According to GLLB-SC, AlBP2 in P-4m2 (-1% uniaxial strain along [100]) has a computed minimum direct band gap of 1.184 eV. At the r²SCAN level, rock-salt BaTe in Fm-3m shows a cell volume per atom of 44 Å³ per atom. In the lab, it shows a volume of 42.62 Å³/atom (diffraction). According to HSE06@PBE, Cs2AgBiCl6 double perovskite in Fm-3m (at 4 GPa) has a computed minimum direct band gap of 3.908 eV. According to PET-OMAD-S (machine-learned potential), zircon-type LuPO4 in I4_1/amd, #141 has an elastic constant C44 of 51.41 GPa, a Poisson's ratio (Hill) of 0.253, a v_L (polycrystal) of 5.709 km s⁻¹, a transverse sound velocity v_t of the polycrystalline aggregate of 3.283 km s⁻¹ and a Debye temperature (elastic) of 477.9 K. In the lab, it shows a C44 of 84.6 GPa (Brillouin scattering), a Poisson's ratio of 0.31 (Hill average of elastic constants measured by Brillouin scattering), a longitudinal speed of sound of 6.396 km/s (single crystal, Hill average of earlier measured single-crystal elastic constants), a transverse speed of sound of 3.351 km/s (single crystal, Hill average of earlier measured single-crystal elastic constants) and a Debye temperature of 495.1 K (single crystal, from elastic constants). According to HSEsol, matlockite PbFCl has a computed minimum direct band gap of 4.464 eV. Measurements on it find a band gap of 5.2 eV (single crystal, reflection spectroscopy). According to LDA+U, CdZnS2 in P-4m2 (+2.4% biaxial strain in the (001) plane, other dimensions held) has a computed E_gap of 1.3 eV. At the PET-OMat-S+D3(BJ) (machine-learned potential) level, Mg2SrSb2 in P-3m1, #164 (biaxial ε_∥ = +1%, (0001) plane) shows a cell volume per atom of 30 Å³ per atom. In the lab, unstrained Mg2SrSb2 (P-3m1) shows a volume of 29.96 Å³/atom (diffraction). According to HSE06, zinc-blende LiI in F-43m, #216 has a computed E_gap of 5.2 eV. Experimentally, LiI (NaCl structure, Fm-3m) has a band gap of 6.1 eV. According to GGA-PBEsol, SiRuGe in P4/nmm, #129 has a D(E) averaged from about 0.2 eV below to about 0.2 eV above E_F of 0.281 states/eV per atom, a G_Hill of 83.65 GPa, a VRH Young's modulus of 214.7 GPa, an elastic constant C11 of 265.6 GPa, an elastic constant C12 of 127.2 GPa and an elastic constant C13 of 86.14 GPa. At the GGA-PBEsol level, ordered Sn0.5Si0.5O2 in I4_1/amd, #141 (remark: without LO-TO splitting) shows a highest optical phonon frequency at Γ of 983 cm^-1. According to LDA, YScGaN3 in P3m1 has a harmonic average of the effective mass of holes over crystal directions of 0.650 mₑ. At the GGA-PBEsol level, CaCN2 in R-3m (+0.8% biaxial strain in the (0001) plane) shows a computed E_gap of 3.5 eV. At the LDA level, ScBaGeH in P-6m2, #187 shows a bulk modulus of 55 GPa. At the LDA (VWN) level, NiHfGe in F-43m, #216 (biaxial ε_∥ = -1.2%, (001) plane) (remark: doubtful) shows an electron band mass of 0.63 mₑ. At the LAK level, GaInSbP3 in P3m1, #156 (lattice fixed to that of InGaAlP3) shows a D(E) averaged from about 0.2 eV below to about 0.2 eV above E_F of 0.473 states/eV per atom. According to GGA-PBEsol, PdTiGe in F-43m, #216 has an electron band mass of 1.13 mₑ. At the GFN1-xTB (tight binding) level, cubic TiC shows a cell volume per atom of 10 Å³ per atom. When it is measured, the volume is 10.13 Å³/atom (diffraction). According to GGA-PBEsol, TaVN in P3m1 has a cell volume per atom of 12 Å³ per atom. At the AM05 level, WSi in Pm-3m, #221 shows a D(E) averaged from about 0.2 eV below to about 0.2 eV above E_F of 1.074 states/eV per atom and a mean Fermi velocity ⟨v_F⟩ of 4.611 10⁵ m/s. According to GGA-PBEsol, CuAu-ordered Ga0.5Al0.5As in P-4m2, #115 (remark: without LO-TO splitting) has a highest optical phonon frequency at Γ of 367 cm^-1. According to LDA, Al3CuNi in P3m1, #156 has a cell volume per atom of 14 Å³ per atom. At the GGA-PBEsol level, Ta2Si in I4/mcm, #140 (under 8 GPa pressure) shows a ρλ along the c-axis of 15.22 10⁻¹⁶ Ω m². According to r²SCAN, TiSi3C4 in P-4m2 (+1% biaxial strain in the (001) plane) has a cell volume per atom of 11 Å³ per atom. According to r²SCAN, NaN3 in R-3m (at 7.5 GPa) has a harmonic average of the effective mass of holes over crystal directions of 1.743 mₑ.